{"compound": "Cu4OS (110)", "space_group": "P-43m, #215", "system": "t_film = 6.4 Å", "method": "PBEsol", "surface energy [J/m2]": 0.66}
{"compound": "CdMgCl4", "space_group": "C2/m, #12", "system": "2D sheet, 2-layer-thick film", "method": "PBEsol+D3(BJ)", "remark": "doubtful", "hole mass (harmonic mean over directions) [m_e]": 1.832}
{"compound": "NiCu (100)", "space_group": "C2/m, #12", "system": "t_film = 16.2 Å", "method": "vdW-DF-C09", "remark": "doubtful: it includes the strain energy of another functional's geometry", "surface energy [J/m2]": 2.43}
{"compound": "LiCaSb", "space_group": "P4/nmm, #129", "system": "neutral interstitial calcium (Ca_i), +1% biaxial strain in the (001) plane of the ordered structure, 24-atom supercell, referenced to the pure elements", "method": "PBEsol", "formation energy [eV]": 2.63}
{"compound": "Ge2BiSbTe5 (010)", "space_group": "Cm, #8", "system": "t_film = 9.1 Å", "method": "LDA", "electron affinity [eV]": 4.67}
{"compound": "ZnTe", "space_group": "F-43m", "system": "(110) surface, 8.7 Å film", "method": "HSE06", "electron affinity [eV]": 3.14, "observed": "ZnTe (F-43m): electron affinity = 3.5 eV (300 K)"}
{"compound": "Mg2SnSiN4", "space_group": "I-4", "method": "PW91", "computed band gap [eV]": 2.16}
{"compound": "BaCaZr2O6", "space_group": "Fm-3m, #225", "method": "PBE", "remark": "doubtful: the cell and its end members may not have kept one structure", "energy of mixing from BaZrO3 and CaZrO3 in the Pm-3m structure [meV/atom]": 6.431}
{"compound": "Ga3AsSb2 (11-20)", "space_group": "P3m1, #156", "system": "t_film = 4.2 Å", "method": "PBEsol", "ionization potential [eV]": 4.99}
{"compound": "Sb3AsSe3", "space_group": "R3m, #160", "system": "neutral arsenic monovacancy (VAs), 28 atoms per supercell", "method": "PBEsol", "computed widest gap near the Fermi level [eV]": 0.316, "computed gap between filled and empty levels [eV]": 0.000}
{"compound": "VB", "system": "(001) film, about 9 Å thick", "method": "PBEsol", "density of states within about 0.2 eV of the Fermi level [states/eV per atom]": 0.464}
{"compound": "hafnia", "space_group": "P4_2/nmc, #137", "method": "PBE", "volume [Å³/atom]": 11.0, "observed": "HfO2 (P21/c): volume = 11.53 Å³/atom (diffraction)"}
{"compound": "BaCd2CTe", "space_group": "P3m1", "system": "I substituting for Te, 1 in 6", "method": "PBE+D3", "remark": "doubtful: the moment doesn't fit the electron count, so bands are partly filled on this k-mesh", "net spin moment of the cell [μB]": 0.555, "largest spin moment on one atom [μB]": 0.065}
{"compound": "GeBi2Se4", "space_group": "R3m", "method": "r2SCAN+rVV10", "lattice constant a [Å]": 4.072, "lattice constant c [Å]": 39.90}
{"compound": "NbWS2Se2", "space_group": "P-6m2, #187", "system": "neutral selenium monovacancy (VSe), 24 atoms per supercell", "method": "PBE+D3(BJ)", "mean outward shift of the defect site's first shell of neighbours [Å]": 0.123, "largest shift of a host atom [Å]": 0.172}
{"compound": "GaAl5N6", "space_group": "P31m, #157", "system": "nitrogen-site silicon (SiN) (site 2 of 3), 1/18 substitution", "method": "HSE06", "computed widest gap near the Fermi level [eV]": 2.053, "computed gap between filled and empty levels [eV]": 0.000, "net spin moment of the cell [μB]": 1, "largest spin moment on one atom [μB]": 0.234}
{"compound": "cubic aluminium phosphide (110)", "system": "t_film = 9.7 Å", "method": "LDA", "computed smallest direct gap [eV]": 1.244, "observed": "bulk AlP (zincblende, F-43m): smallest direct gap = 3.62 eV (300 K, excitonic gap, photoluminescence)"}
{"compound": "wolframite-type InVO4", "space_group": "P2/c", "system": "neutral V-on-In antisite, 24-atom cell", "method": "PBE", "mean outward shift of the defect site's first shell of neighbours [Å]": -0.187, "largest shift of a host atom [Å]": 0.332}
{"compound": "LaYTa2O8", "space_group": "C2, #5", "system": "neutral oxygen monovacancy (VO) (site 1 of 4), supercell size: 24 atoms, reference: pure elements", "method": "PBEsol", "formation energy [eV]": 6.06}
{"compound": "BiSc3Se2Te4", "system": "sheet", "method": "PBE", "remark": "doubtful", "electron affinity [eV]": 4.97}
{"compound": "Sn3S5Se", "space_group": "P3m1, #156", "system": "sulfur-site arsenic (AsS) (site 5 of 5), 1/20 substitution", "method": "r2SCAN+rVV10", "net spin moment of the cell [μB]": 1, "largest spin moment on one atom [μB]": 0.257}
{"compound": "vacancy-ordered double perovskite rubidium hexabromostannate (111)", "system": "t_film = 18.4 Å", "method": "r2SCAN", "computed band gap [eV]": 1.83}
{"compound": "tin(II) sulfide (110)", "space_group": "Pnma, #62", "system": "t_film = 7.5 Å", "method": "PBEsol", "mean distance to the nearest neighbour [Å]": 2.602, "distance between the film's outermost nuclei [Å]": 6.428, "shortest distance between two atoms [Å]": 2.545}
{"compound": "MgSnAs2", "space_group": "R3m, #160", "method": "PW91", "remark": "doubtful", "density of states within about 0.4 eV of the Fermi level [states/eV per atom]": 0.112}